Calculated properties

At the DFT (PBEsol) level, ZnGePAs (R3m) shows a N(E) within ~0.2 eV of E_F of 0.080 states/eV per atom. At the DFT-LDA level, L12 MnNi3 (Pm-3m) (remark: doubtful: it includes the strain energy of another functional's geometry) shows an E_form of -0.03 eV/atom. According to DFT-LDA, diamond-cubic Ge (Fd3̄m) has a volume of 22.8 Å3/atom. In the lab, it shows a volume of 22.63 Å³/atom (diffraction). According to PET-OMat-S (machine-learned potential), Nb₂AsP (Cm) (remark: without LO-TO splitting) has a top zone-centre optical mode of 384 cm⁻¹. At the r2SCAN meta-GGA level, Sn substituting for Al in GaAlPAs (R3m) (1 in 7) shows a cell parameter a of 3.952 Å, a lattice parameter c of 19.49 Å, an average distance from the dopant site to its 4 nearest neighbors of 2.565 Å and a change in average atomic volume of 1.827 %. At the DFT (PBE) level, WMoAl10 (P312) shows a N(E) within ~0.4 eV of E_F of 0.199 states/eV per atom. At the PET-OMat-S (machine-learned potential) level, Mg₃PbSn₂Se₆ (C2/m) shows a B_0 of 55 GPa. According to DFT (PBEsol), the (100) MgSiO₃ surface (C2/m) (d_slab = 6.2 Å) has an ionization potential of 7.76 eV. According to DFT (PBEsol), Al-site Si in 3R-AlCuO₂ (substitution level 1/7) has a cell parameter a of 2.824 Å, a lattice parameter c of 17.24 Å, an average distance from the dopant site to its 6 nearest neighbors of 1.809 Å and a change in average atomic volume of -0.082 %. At the DFT-LDA level, the (112̄0) Mg₃SSe₂ surface (P3m1) (d_slab = 6.2 Å) (remark: doubtful: it includes the strain energy of another functional's geometry) shows a surface energy per unit area of 0.66 J/m2. According to optB86b-vdW, the (110) WTiSi₄ surface (F222) (d_slab = 4.0 Å) has a work function φ of 4.40 eV. At the DFT (PBE) level, a neutral vacant Si site in B20 CoSi (P2₁3) (periodic cell with 32 atoms) (remark: doubtful: the moment doesn't fit the electron count, so bands are partly filled on this k-mesh) shows a calculated energy of the lowest unoccupied state relative to the highest occupied state of 0.000 eV.